{"compound": "Cs2RbRhF6", "space_group": "R-3", "method": "r2SCAN", "remark": "doubtful: this method may have relaxed the cell to another structure than the given one", "calculated band gap [eV]": 2.80}
{"compound": "Hg2MgSeTe2", "space_group": "Cm", "method": "r2SCAN", "lowest zone-center optical phonon frequency (negative if imaginary) [cm⁻¹]": 20.31, "lattice thermal conductivity at 300 K, averaged over x, y and z [W/m·K]": 0.724, "directionally averaged lattice thermal conductivity at 300 K without isotope scattering [W/m·K]": 0.725}
{"compound": "L12 TiCo3", "space_group": "Pm-3m", "system": "-2.4% biaxial strain in the (110) plane", "method": "BLYP+SOC", "magnetic moment per atom [Bohr magnetons per atom]": 0.07}
{"compound": "PtTe", "space_group": "P63/mmc", "method": "optB88-vdW", "lowest zone-center optical phonon frequency (negative if imaginary) [cm⁻¹]": 44.84}
{"compound": "AlBP2", "space_group": "Pmn21", "system": "+2.25% uniaxial strain along [100]", "method": "r2SCAN", "total energy per atom referenced to zero strain [meV/atom]": 4.937, "uniaxial stress σ (positive in tension) [GPa]": 4.452}
{"compound": "ordered Ba0.2Sr0.8O", "space_group": "C2/m", "method": "r2SCAN", "static εr": 21.4}
{"compound": "LaRhGa6", "space_group": "P4/mmm", "method": "HSE03", "calculated band gap [eV]": 0.00}
{"compound": "MgAg2SiSe4", "space_group": "I-42m", "system": "-3% uniaxial strain along [001]", "method": "PBEsol", "total energy per atom referenced to zero strain [meV/atom]": 1.948, "uniaxial stress σ (positive in tension) [GPa]": -0.821}
{"compound": "PbCdSn2Se4", "space_group": "C2/m", "system": "+3% biaxial strain in the (010) plane", "method": "PBEsol", "V/N [A^3/atom]": 26.8}
{"compound": "SrSn2Ge2", "space_group": "P-3m1", "method": "r2SCAN", "calculated band gap [eV]": 0.00}
{"compound": "FrRbAg2Te2", "space_group": "P-3m1", "system": "at 1.5 GPa", "method": "HSE06", "lowest zone-center optical phonon frequency (negative if imaginary) [cm⁻¹]": 38.91}
{"compound": "B2 MnRh", "system": "+0.8% biaxial strain in the (110) plane", "method": "PBEsol", "V/N [A^3/atom]": 13.5, "observed": "unstrained MnRh (Pm-3m): volume 14.20 Å³/atom (diffraction)"}